Calculated properties

Q: What does r2SCAN give for magnetite (Fe3O4) (uniaxial [001] strain of -3%)?
A: The volume per atom is 10.7 Å^3/atom.
In the lab, unstrained Fe3O4 (Fd-3m) shows a volume of 10.50 Å³/atom (diffraction).

Task: estimate the HSE06 result for CsClF6 (R-3m) (uniaxial [11-20] strain of +1%).
Answer: volume per atom 19.4 Å^3/atom

Task: estimate the r2SCAN result for LuTaS4 (C2/c) (uniaxial [001] strain of +1.5%).
Answer: volume per atom 21.1 Å^3/atom

Task: estimate the LDA result for Y4Ga2N (I4/mmm).
Answer: volume per atom 21.8 Å^3/atom

Task: estimate the MS-PBEl result for infinite-layer CaCuO2.
Answer: volume per atom 12.1 Å^3/atom

Q: What does HSE06 give for BaAu2SiSe4 (I222)?
A: The volume per atom is 28.2 Å^3/atom.

Task: estimate the BEEF-vdW result for MoCu4 (R-3m).
Answer: volume per atom 13.3 Å^3/atom

Q: What does PBEsol give for Hf4PtPd (P4/mmm) (uniaxial [001] strain of +2.4%)?
A: The volume per atom is 19.0 Å^3/atom.

Q: What does PBEsol give for Ag4Al (Immm)?
A: The volume per atom is 16.3 Å^3/atom.

Q: What does MACE-MPA-0 (machine-learned potential) give for K2SrSiO4 (I-42m)?
A: The volume per atom is 17.7 Å^3/atom.

Task: estimate the r2SCAN result for MgSnO3 (C2/m).
Answer: volume per atom 11.8 Å^3/atom

Task: estimate the r2SCAN result for ScTiIr2 (Cmmm).
Answer: volume per atom 15.7 Å^3/atom

Q: What does rVV10 give for Sr2SnI6 (C2/m) (biaxially strained by +1.5% in the (001) plane)?
A: The volume per atom is 44.7 Å^3/atom.

Q: What does PBEsol give for half-Heusler VCoGe?
A: The volume per atom is 13.5 Å^3/atom.

Q: What does PET-MAD-S 1.6 (machine-learned potential) give for Zr6Ta3IrRh2 (Cmmm)?
A: The volume per atom is 19.0 Å^3/atom.

Q: What does r2SCAN+D3(BJ) give for HfSe2 (R-3m)?
A: The volume per atom is 25.7 Å^3/atom.

Q: What does r2SCAN+rVV10 give for Ta3Ni (P4/mmm)?
A: The volume per atom is 16.0 Å^3/atom.

Task: estimate the OFR2 result for Pd3In (Pm-3m).
Answer: volume per atom 15.7 Å^3/atom

Task: estimate the PBEsol result for Ac3O4Br (P4/mmm).
Answer: volume per atom 21.3 Å^3/atom

Q: What does r2SCAN give for NiSn4 (Fmmm)?
A: The volume per atom is 23.6 Å^3/atom.

Task: estimate the r2SCAN result for Ir2CoGa (P4/mmm) (remark: not the ground state; doubtful).
Answer: volume per atom 13.5 Å^3/atom

Task: estimate the BEEF-vdW result for Y3ScO (Pm-3m).
Answer: volume per atom 23.2 Å^3/atom

Q: What does r2SCAN give for VRu2Zn (P4/mmm)?
A: The volume per atom is 13.3 Å^3/atom.

Q: What does PBEsol give for W3Ag (Pm-3m)?
A: The volume per atom is 15.6 Å^3/atom.